Calculated properties

crystal  symmetry  system  theory  remark  result  lab value
tetragonal MnGaGe  I4/mmm, No. 139  neutral native Mn interstitial, 30-atom simulation cell  r2SCAN  -  largest shift of a host atom 0.173 Å  -
4Hb-TaSe2  P6_3/mmc, No. 194  Re substituting for Ta (site 2 of 2), site fraction 1/12  SevenNet-l3i5 (machine-learned potential)  doubtful: it includes the strain energy of another functional's geometry  substitution energy 1.82 eV  -
hexagonal HfCuZn  P-6m2, No. 187  (11-20) surface plane, 12.8-Å-thick slab  LDA  doubtful: it includes the strain energy of another functional's geometry  surface energy 2.10 J/m²  -
cubic Mg2NiAg  Fm-3m, No. 225  neutral Mg vacancy defect, 32-atom supercell, elemental reference states  PBEsol  -  formation energy 2.13 eV  -
La2PtCuGe4  Amm2  (010) surface, 4.3 Å film  HSE06  -  work function 3.53 eV  -
monoclinic Li2BrI  Cm, No. 8  (010) surface plane, 4.3-Å-thick slab  r2SCAN+D3(BJ)-ATM  doubtful: it includes the strain energy of another functional's geometry  surface energy 0.22 J/m²  -
triclinic Mg2Cd2Zn3S7  P1, No. 1  neutral Zn-on-Cd antisite (site 2 of 2), 28-atom simulation cell  HSE06  -  mean outward shift of the defect site's first shell of neighbours -0.154 Å; largest shift of a host atom 0.174 Å  -
monoclinic YO2  C2/m, No. 12  (010) surface plane, 9.3-Å-thick slab  LDA  -  electron affinity 1.67 eV  -
orthorhombic SnGeSi10  Pmm2, No. 25  Pb substituting for Si (site 8 of 10), site fraction 1/20  PBEsol  -  substitution energy 1.07 eV  -
half-Heusler ScPtSn  -  (110) surface plane, 4.5-Å-thick slab  r2SCAN  -  work function 4.05 eV  -
orthorhombic Ca2SnTe3  Immm, No. 71  -  LDA  -  mean electron effective mass 0.13 electron masses  -
Y2Ag2MgGa2  C2/m  -  SG4  -  volume 20.6 Å³ per atom  -
hexagonal YPd2Sn  P6_3/mmc, No. 194  (10-10) surface plane, 7.8-Å-thick slab  PBEsol  -  density of states within about 0.2 eV of the Fermi level 0.703 states/eV per atom  -
tetragonal TaPt2  I4/mmm, No. 139  -  rMS-RPBEl  doubtful: it includes the strain energy of another functional's geometry  formation energy -0.77 eV per atom  -
LaMo2Si2C  P4/mmm  -  PBEsol  -  density of states within about 0.4 eV of the Fermi level 0.512 states/eV per atom  -
Pb2SnS2Te  P-3m1  -  PBEsol  without LO-TO splitting  highest zone-center phonon frequency 216 cm⁻¹  -
trigonal Ba2CdZnO2S2  P3m1, No. 156  -  SevenNet-0+D3(BJ) (machine-learned potential)  -  elastic constant C44 23.89 GPa; Poisson's ratio (Hill average) 0.346; longitudinal speed of sound in a polycrystal 4.094 km/s; transverse speed of sound in a polycrystal 1.987 km/s; elastic Debye temperature 234.2 K  -
monoclinic Fe2Ni5  C2/c, No. 15  (110) surface plane, 8.0-Å-thick slab  HSE06  -  work function 4.17 eV  -
Mg2PdAu8  C2/m  -  HSE06  -  theoretical band gap 0.00 eV  -
cubic BaZrO3  Pm-3m  -  HSE06  -  theoretical band gap 4.72 eV  band gap 5.0 eV (perovskite, powder, optical spectroscopy)
Heusler HfCo2Sn  Fm-3m  -  r2SCAN  -  density of states within about 0.4 eV of the Fermi level 0.209 states/eV per atom; largest spin moment on one atom 1.212 μB  -
arsenopyrite-type FeAsSe  -  (110) surface plane, 11.8-Å-thick slab  PBEsol  doubtful: so small a gap may close between the k-points  theoretical band gap 0.05 eV  bulk FeAsSe (P21/c): band gap 0.6 eV (Arrhenius slope of resistivity)
tetragonal CoTi2Ge2  P4/mbm, No. 127  (100) surface plane, 12.1-Å-thick slab  vdW-DF-cx  -  density of states within about 0.2 eV of the Fermi level 0.637 states/eV per atom  -
tetragonal Ni2Cu  I4_1/amd, No. 141  -  vdW-DF2  -  density of states within about 0.4 eV of the Fermi level 1.323 states/eV per atom; spin polarisation near the Fermi level -42.96 %; largest spin moment on one atom 0.432 μB  -
SnSi3C  R3m  -  r2SCAN  -  density of states within about 0.2 eV of the Fermi level 0.124 states/eV per atom  -
tetragonal NbAu2Zn3  P4/mmm, No. 123  neutral Nb vacancy defect, 24-atom supercell, elemental reference states  r2SCAN+SOC  -  formation energy 1.89 eV  -
MgScCu4  F-43m  Ag substituting for Mg, 12.5% Ag  MS1  -  density of states within about 0.4 eV of the Fermi level 0.493 states/eV per atom  -
tetragonal MgTiRhPt  P-42m, No. 111  -  r2SCAN  -  formation energy -0.85 eV per atom  -
orthorhombic TiW3N4  Imm2, No. 44  (100) surface plane, 7.1-Å-thick slab  r2SCAN  -  work function 4.61 eV  -
hexagonal YbHg2  P6/mmm, No. 191  (10-11) surface plane, 10.6-Å-thick slab  HSE03  -  work function 3.41 eV  -
tetragonal Ca5Cu2Cd  I4/mcm, No. 140  neutral Cd vacancy defect, 32-atom supercell, elemental reference states  PBEsol  -  formation energy 1.29 eV  -
2H-VSe2  -  nanosheet, layer count 3  LDA  doubtful: the smearing may have much effect on the result  net magnetic moment 0.22 μB per atom  -